At the DFT (LDA) level, Ga2SeS (space group P-6m2) (-1.5% (0001) biaxial strain) shows a theoretical band gap of 1.2 eV.
At the DFT-PBE level, SnAgAu2 (space group P-6m2) (-2% (0001) biaxial strain) shows a theoretical band gap of 0.0 eV.
According to optB88-vdW, SbNbTe4 (space group P-6m2) (4 GPa) has a theoretical band gap of 0.0 eV.
At the PBE0@PBE level, a sheet of calcium hydride iodide shows a theoretical band gap of 5.8 eV.
At the GW (G0W0@PBE) level, zinc metastannate (space group R32) (+2.4% (0001) biaxial strain) shows a theoretical band gap of 2.1 eV. In experiments on unstrained ZnSnO3 (R-3), the band gap is 3.7 eV (powder, optical absorption).
According to HSE06@PBE, Ge3SiO8 (space group R-3) (-3% (10-10) biaxial strain) has a theoretical band gap of 4.0 eV.
According to DFT-PBEsol, a sheet of tantalum diselenide (+1.5% uniaxial strain along the shortest lattice vector) has a theoretical band gap of 0.0 eV.
According to DFT-PBEsol, cesium auride (space group Pm-3m) (uniaxial [111] strain of -2.25%) has a theoretical band gap of 0.7 eV. Experiment gives unstrained CsAu (Pm-3m) a band gap of 2.5 eV.
At the HSE06@PBE level, LiNa3S4 (space group P-3m1) (+2.4% (0001) biaxial strain) shows a theoretical band gap of 2.5 eV.
At the DFT-PBEsol level, L10 PdNi (P4/mmm-type order, 67% pairs of dissimilar atoms) shows a theoretical band gap of 0.0 eV.
At the DFT-PBE level, Sc2Se2Te (space group I-4m2) (remark: doubtful: the gap is so narrow that the bands may be crossed or inverted) shows a theoretical band gap of 0.1 eV.
According to r2SCAN+rVV10, Mn2SbCl (space group P3m1) (keeping the Mn2AsCl lattice) has a theoretical band gap of 0.0 eV.
According to DFT-PBE, Cr4AlSnC2 (space group P-6m2) (+1.2% biaxial strain in the (0001) plane) has a theoretical band gap of 0.0 eV.
According to HSE06@PBE, alpha-PbSnF4 (space group P4/nmm) has a theoretical band gap of 4.2 eV. In experiments on PbSnF4 (fluorite, Fm-3m), the band gap is 3.5 eV (quenched to room temperature).
According to PBE+D3(BJ), Sn4SSe5Te2 (space group P3m1) (+1% (0001) biaxial strain) has a theoretical band gap of 0.0 eV.
According to DFT (r2SCAN), chalcopyrite beryllium silicon nitride (uniaxial [001] strain of -1.2%) has a theoretical band gap of 4.1 eV.